Computed values

monoclinic ordered Cd0.8Hg0.2S0.4Se0.6 (Cm), V_Se[0] (next to 3 Cd and 1 Hg), pure-element reservoirs, 30-atom supercell by AM05 (remark: doubtful: it includes the strain energy of another functional's geometry) -> defect formation energy 2.46 eV
MgBiS2Br, (100) film, about 13 Å thick (on the ordered crystal's own axes), with In for the outermost Bi by HISS -> conduction band minimum below the vacuum level 3.39 eV
hexagonal Y3CoAl3Sn2(10-10) (P-62m), 6.2 Å thick film by DFT (PBEsol) -> specific surface energy 1.17 J/m^2
tetragonal Hf2AgCu(110) (P4mm), 7.0 Å thick film by DFT (PBEsol) -> work function 4.21 eV
orthorhombic Ti5Ru6Sb (Immm) by DFT (PBEsol) -> min. optical phonon freq. at Γ (imag. as negative) 133.2 1/cm
MnS2O6F2 (P-3), sheet, 1 layer by r2SCAN+D3(BJ) -> largest local spin magnetic moment μ_spin 4.447 μ_B
tetragonal Ca2Ir4ZnGa3 (P-4m2), Ir_Zn[0], pure-element reservoirs, 40-atom supercell by DFT (PBEsol) -> defect formation energy 1.22 eV
SrSnS2 (P21/m), (001) surface, 11.8 Å film by optB86b-vdW -> ionization potential (IP) 3.05 eV
ilmenite ZnSnO3, vanadium at the Zn position, 12.5% V substitution by hybrid DFT (HSE06) (remark: doubtful: the moment doesn't fit the electron count, so bands are partly filled on this k-mesh) -> theoretical widest DOS gap near the Fermi level E_F 2.608 eV, theoretical gap between the highest occupied and lowest unoccupied levels 0.000 eV, total spin magnetic moment of the cell 2.75 μ_B, largest local spin magnetic moment μ_spin 2.481 μ_B [lab value: undoped ZnSnO3 (R-3): optical gap 3.7 eV (at an unstated temperature, by optical absorption)]
monoclinic Cr2Pd3Pt5 (Pm) by PET-OMat-S (machine-learned potential) (remark: not the ground state) -> G_Hill 77.14 GPa, aggregate Young's modulus Y (VRH) 197.1 GPa, max. Γ phonon freq. (computed cell) 208.5 1/cm, mixing energy relative to CrPd4 and CrPt4 in the I4/m structure -14.66 meV/atom, Hill-averaged Poisson ratio 0.277, isotropic aggregate V_P 4.015 km/s
monoclinic Sr3In4Ga2 (C2/m) by DFT (r2SCAN) -> minimum nearest-neighbour distance 2.739 Å
Y2PdAs2 (P63mc), (11-20) surface, 6.4 Å film by DFT (PBEsol) -> conduction band minimum below the vacuum level 3.88 eV
trigonal Nb3MoAl2C2 (P3m1) by WC -> electronic density of states near the Fermi level (within about 0.4 eV) 0.397 states/eV per atom
YMnVSi2 (I-4m2), neutral Si-on-Mn antisite, 25-atom cell by rMS-RPBEl (remark: doubtful) -> electronic density of states near the Fermi level (within about 0.4 eV) 0.478 states/eV per atom, spin polarization near E_F -9.84 %, total spin magnetic moment of the cell 2.791 μ_B, largest local spin magnetic moment μ_spin 2.954 μ_B
tetragonal YAu2Al2(100) (I4/mmm), 8.2 Å thick film by hybrid DFT (HSE06) -> theoretical band gap 0.00 eV
MgPt2Pd8 (P-1), neutral Pd vacancy (site 4 of 4), 33-atom cell, from the pure elements by hybrid DFT (HSE06) (remark: doubtful: it includes the strain energy of another functional's geometry) -> defect formation energy 1.41 eV